WC gives 2H-MoTe2 (P63/mmc) (remark: doubtful: it includes the strain energy of another functional's geometry) an energy relative to the P21/m structure of -2.71 meV/atom.
MACE-MPA-0 (machine-learned potential) predicts that Fe2Co2PdNi (P4/mmm) has an elastic constant C44 of 116.9 GPa.
r²SCAN+D3(BJ)-ATM predicts that BaZnOS (Cmcm) (-3% uniaxial strain along [100]) has a volume of 19.0 Å³ per atom. Experimentally, unstrained BaZnOS (Cmcm) has a volume of 19.47 Å³/atom (240 K, diffraction).
B3LYP gives ScNbO4 (scandium niobate) (P-4m2) (constrained to the YNbO4 lattice) a computed smallest direct gap of 3.671 eV. In the lab, unstrained ScNbO4 (monoclinic wolframite-type, P2/c) shows a band gap of 4.8 eV (powder, UV-vis diffuse reflectance).
LDA gives BiTiSn2O6 (Fm-3m) a computed band gap of 0.00 eV.
rev-vdW-DF2 predicts that GaInSe2 (R3m) (+4.5% uniaxial deformation along [1-100], cell otherwise fixed) (remark: doubtful: the gap is so narrow that the bands may be crossed or inverted) has a computed smallest direct gap of 0.169 eV.
PET-OMat-S (machine-learned potential) predicts that FeMg3B8 (Cmmm) (+1.5% (001) biaxial strain) has a volume of 9.2 Å³ per atom.
GGA-PBEsol gives alpha-molybdenum monoboride (uniaxially strained by -1% along [110]) a lattice constant a of 3.091 Å, a lattice constant c of 16.95 Å, a density of 8.761 g/cm³, a mean distance to the nearest neighbour of 2.071 Å, a shortest distance from Mo to its first shell of neighbours of 2.284 Å and a longest distance from Mo to its first shell of neighbours of 2.501 Å. When unstrained MoB (α, MoB type, I41/amd) is measured, a = 3.11, c = 16.97 Å. When unstrained MoB (α, tetragonal, I41/amd) is measured, the density is 8.77 g/cm³.
GGA-PBEsol gives GaInAg2Se4 (I-4) (-2.4% (110) biaxial strain) a volume of 25.2 Å³ per atom.
GGA-PBE predicts that Ti2BiLiO6 (Pmm2) (remark: without LO-TO splitting) has a top optical phonon of 790 cm⁻¹.
GGA-PBE gives Co2FeS4 (C2/m) a net moment of 0.26 μB per atom.
r²SCAN+rVV10 predicts that Ir3PtGe2Si2 (Amm2) (constrained to the PtNi3Ge2Si2 lattice) has a density of states within about 0.2 eV of the Fermi level of 0.569 states/eV per atom.
GW (G0W0 from PBE) predicts that Li2AsPS6 (Cm) has a computed smallest direct gap of 3.196 eV.
MS2 gives a 2D form of Ge4Te3S (strained +1.6% along both in-plane axes) an electron affinity of 3.56 eV.
LDA gives GeBi2S2Te2 (R3m) (P = 1.5 GPa) (remark: doubtful: the gap is so narrow that the bands may be crossed or inverted) a computed band gap of 0.06 eV.
PBEsol+U predicts that SnZn2SiO6 (R3) has a computed band gap of 2.88 eV.